SrCa3O4 (C2/m) was studied in HSE06@PBE, where its calculated electronic band gap equals 5.4 eV.
Within DFT (r2SCAN), SnSi₃C₂Ge₂ (Pmm2) (ε_biax = +1.6% in the (001) plane) is found to have a calculated electronic band gap of 0.0 eV.
Within hybrid DFT (HSE06), Ti₃Lu₄O₁₂ (R3̄) is found to have a calculated electronic band gap of 4.2 eV.
Within rSCAN, an isolated sheet of NbSe₂ (-1.2% in-plane uniaxial strain perpendicular to the shortest lattice vector) is found to have a calculated electronic band gap of 0.0 eV.
AlB₃N₄ (Pmm2) (under 0.5 GPa pressure) was studied in PBE0@PBE, where its calculated electronic band gap equals 5.3 eV.
HfN (P6₃/mmc) (starting model isostructural with NiAs) was studied in DFT (r2SCAN), where its calculated electronic band gap equals 0.0 eV. In experiments on HfN (Fm-3m), the band gap is 0 eV (a metal, no gap).
Within DFT (PBE), an isolated sheet of BiSbSe₃ is found to have a calculated electronic band gap of 0.6 eV.
LiNa₅S₆ (Amm2) was studied in DFT (PBEsol), where its calculated electronic band gap equals 0.6 eV.
AgGaTe2 (I-42d) was studied in PBE0, where its calculated electronic band gap equals 1.5 eV. In the lab, it shows a band gap of 1.32 eV (chalcopyrite, 298 K, direct).
Within hybrid DFT (HSE06), PbBr₂ (Cmce) (ε_biax = -0.5% in the (001) plane) is found to have a calculated electronic band gap of 3.4 eV. When unstrained PbBr2 (Pnma) is measured, the band gap is 4.1 eV (8 K, two-photon excitation spectroscopy).
Within DFT (PBEsol), Ba2TiSnO6 (P4/mmm) (at 8 GPa) is found to have a calculated electronic band gap of 2.9 eV.
Te₂MoO₉ (P4/mmm) was studied in DFT (LDA), where its calculated electronic band gap equals 0.0 eV.
In₄AsP₃ (P4̄3m) was studied in hybrid DFT (HSE06), where its calculated electronic band gap equals 0.8 eV.
Within DFT (PBEsol), an isolated sheet of PbSn₃S₂Se₂ is found to have a calculated electronic band gap of 1.0 eV.
Sr₄As₂O (I4/mmm) (using the Sr₄P₂O cell parameters) was studied in HSE06@PBE, where its calculated electronic band gap equals 1.9 eV.
Within PBE0@PBE, argutite (GeO₂) (uniaxial strain ε = -1.2% along [001]) is found to have a calculated electronic band gap of 4.3 eV. When unstrained GeO2 (rutile, P42/mnm) is measured, the band gap is 4.68 eV.